DFT results

crystal, symmetry, system, functional, remark, result, observed
magnesium gallium selenide, "R-3m, rhombohedral", -, mTASK, -, mean electron mass 0.20 electron masses, -
Mg3SeTe3Zn, "Cm, monoclinic", "(100) biaxial strain, ε∥ = +1.5%, ε⊥ = 0", r²SCAN, without LO-TO splitting, top optical phonon 279 cm⁻¹, -
AlAs2Ga2Sb5, "R3m, rhombohedral", -, MACE-MPA-0 (machine-learned potential), -, elastic constant C44 14.00 GPa; Poisson's ratio (Hill average) 0.393; longitudinal speed of sound in a polycrystal 3.115 km/s; transverse speed of sound in a polycrystal 1.308 km/s; elastic Debye temperature 141.2 K, -
AlIn3Te6, "R3, rhombohedral", -, GGA-PBEsol, -, energy of formation -0.24 eV per atom, -
LiNbO3-type magnesium titanium trioxide, "R3c, rhombohedral", -, rigid-ion Morse (force field), without LO-TO splitting, top optical phonon 822 cm⁻¹, "MgTiO3 (R-3): highest zone-centre phonon 714 cm⁻¹ (powder, 293 K, Raman spectroscopy)"
rhombohedral graphite (C), R-3m, +1% uniaxial strain along [11-20], rVV10, without LO-TO splitting, top optical phonon 1526 cm⁻¹, "unstrained C (diamond, Fd-3m): highest zone-centre phonon 1332 cm⁻¹ (single crystal, Raman)"
AlLiO8Te2, "C2/m, monoclinic", fixed LiAlSe2O8 cell, r²SCANh, -, computed band gap 2.85 eV, -
O6Sc2SrZr, "P-3m1, trigonal", -, PET-OMat-S (machine-learned potential), -, elastic constant C44 52.54 GPa; Poisson's ratio (Hill average) 0.338; longitudinal speed of sound in a polycrystal 6.852 km/s; transverse speed of sound in a polycrystal 3.388 km/s; elastic Debye temperature 470.5 K, -
HfZr2Se3Te3, P3m1, -, HSE06+D3(BJ), -, computed band gap 0.00 eV, -
AlPd2Ta, "P4/mmm, tetragonal", +1% equibiaxial strain in (001), GGA-PBEsol, -, lowest optical phonon at the zone centre (negative if imaginary) 117.3 cm⁻¹, -
YLuH4, P4/nmm, 2 + 2 superlattice, optB88-vdW, -, density of states within about 0.4 eV of the Fermi level 0.208 states/eV per atom, -
calcium zirconium trioxide, "R-3c, rhombohedral", -, LDA, -, mean electronic relative permittivity 4.652; long-wavelength refractive index (mean over directions) 2.157; birefringence (extraordinary less ordinary index) -0.040, "CaZrO3 (orthorhombic perovskite, Pnma): refractive index 2.06 (at 589 nm, greatest principal value)"
PdGaO2, R-3m, -, SevenNet-0 (machine-learned potential), -, lowest optical phonon at the zone centre (negative if imaginary) 94.60 cm⁻¹, -
CaMnSn, P4/nmm, on the lattice of CaRhSn, v2-sregTM, -, net moment 1.31 μB per atom, -
I2Rb, "I4/mmm, tetragonal", -, PET-OMAD-S (machine-learned potential), -, lowest optical phonon at the zone centre (negative if imaginary) 15.02 cm⁻¹, -
InAl2As3, I-4m2, -, HSE, -, computed band gap 1.91 eV, -